{"formula": "Al2Ga2P3As", "sg": "P3m1", "case": "(11-20) facet, 7.8 Å film", "xc": "GGA-PBEsol", "calculated band gap [eV]": 1.71}
{"formula": "NbHf8C6", "sg": "C2/m", "xc": "GGA-PBEsol", "calculated band gap [eV]": 0.00}
{"formula": "La3GeS2", "sg": "Immm", "case": "(010) surface, 8.9 Å film", "xc": "r²SCAN", "calculated band gap [eV]": 0.00}
{"formula": "W6Ta5Ti", "sg": "Immm", "xc": "HISS", "calculated band gap [eV]": 0.00}
{"formula": "TiSi2-type Al2Ru", "case": "(010) facet, 10.0 Å film", "xc": "r²SCAN", "calculated band gap [eV]": 0.00, "experiment": "bulk Al2Ru (Fddd): band gap = 0.3 eV (polycrystal, 95% dense, Arrhenius fit of resistivity above 500 K)"}
{"formula": "Ca2NH", "sg": "R-3m", "case": "(11-20) surface, 7.1 Å film", "xc": "HISS", "calculated band gap [eV]": 2.14}
{"formula": "SiBiTe3", "sg": "P-31m", "xc": "HSE", "calculated band gap [eV]": 1.16, "experiment": "SiBiTe3 (R-3): band gap = 0.25 eV (infrared absorption edge)"}
{"formula": "WTiP2", "sg": "P-3m1", "xc": "r²SCAN+SOC", "calculated band gap [eV]": 0.00}
{"formula": "V2TiHfO8", "sg": "Cmmm", "case": "(010) facet, 9.9 Å film", "xc": "HSE", "remark": "doubtful", "calculated band gap [eV]": 0.53}
{"formula": "RbMnP", "sg": "P4/nmm", "case": "(101) surface, 14.5 Å film", "xc": "PBEsol+DMFT", "calculated band gap [eV]": 0.00}
{"formula": "Ga2InAuLa", "sg": "Imm2", "case": "(100) facet, 8.7 Å film", "xc": "GGA-PBEsol", "calculated band gap [eV]": 0.00}
{"formula": "Zr5Se5O3", "sg": "Cm", "xc": "vdW-DF-cx", "calculated band gap [eV]": 0.00}
{"formula": "V3W2Mo3", "sg": "Immm", "case": "(010) surface, 8.7 Å film", "xc": "GGA-PBEsol", "calculated band gap [eV]": 0.00}
{"formula": "CoNiCu2", "sg": "R-3m", "case": "(11-20) surface, 4.9 Å film", "xc": "HISS", "calculated band gap [eV]": 0.00}
{"formula": "InZn2Rh8Sc4Ge", "sg": "C2/m", "xc": "HISS", "calculated band gap [eV]": 0.00}
{"formula": "CdNaAs", "sg": "Pnma", "case": "(001) facet, 8.0 Å film", "xc": "HSE", "calculated band gap [eV]": 0.65}
{"formula": "AlLa6Sb2", "sg": "P-62m", "xc": "r²SCAN", "calculated band gap [eV]": 0.00}
{"formula": "TlKI2", "sg": "R-3m", "case": "(11-20) facet, 4.9 Å film", "xc": "HSE", "calculated band gap [eV]": 4.26}
{"formula": "CdSiN2", "sg": "Pna2_1", "case": "(010) facet, 13.3 Å film", "xc": "HISS", "calculated band gap [eV]": 3.32}
{"formula": "Ni8Co3Fe", "sg": "P-31m", "case": "(10-10) facet, 3.7 Å film", "xc": "HSEsol", "calculated band gap [eV]": 0.00}
{"formula": "ZrCu4S4", "sg": "I-42m", "case": "(001) facet, 5.3 Å film", "xc": "HSE", "calculated band gap [eV]": 2.41}
{"formula": "Y3Sb2Te", "sg": "P-3m1", "case": "(10-10) surface, 11.2 Å film", "xc": "GGA-PBEsol", "calculated band gap [eV]": 0.00}
{"formula": "Pb4RbCs3Br12", "sg": "Im-3m", "xc": "DD-r²SCANH", "calculated band gap [eV]": 3.03}
{"formula": "Cd2SrGe2", "sg": "I4/mmm", "xc": "HISS", "calculated band gap [eV]": 0.00}
{"formula": "PdPtCo2", "sg": "P4/nmm", "case": "(100) facet, 8.0 Å film", "xc": "GGA-PBEsol", "calculated band gap [eV]": 0.00}
{"formula": "Pb3Se2Te", "sg": "P-3m1", "case": "(11-20) facet, 4.4 Å film", "xc": "HSE", "calculated band gap [eV]": 2.06}
{"formula": "nickel disulfide (NiS2)", "sg": "Pnnm", "xc": "SOGGA", "calculated band gap [eV]": 0.00, "experiment": "NiS2 (pyrite, Pa-3): band gap = 0.3 eV"}
{"formula": "CdPt2Ca2", "sg": "Immm", "case": "(010) facet, 11.6 Å film", "xc": "BEEF-vdW", "calculated band gap [eV]": 0.00}
{"formula": "HgPd", "sg": "P2_13", "case": "(001) facet, 5.2 Å film", "xc": "HSEsol+SOC", "calculated band gap [eV]": 0.00}
{"formula": "Li2Rb2STe", "sg": "P4mm", "xc": "DFT-LDA", "calculated band gap [eV]": 2.15}
{"formula": "C14N2H6SeS", "sg": "P1", "xc": "PBEsol+D3(BJ)", "calculated band gap [eV]": 1.47}
{"formula": "indium(III) telluride (In2Te3)", "sg": "R-3c", "case": "(0001) facet, 10.0 Å film", "xc": "HSE", "calculated band gap [eV]": 0.66, "experiment": "bulk In2Te3 (F-43m): band gap = 1.0 eV (298 K)"}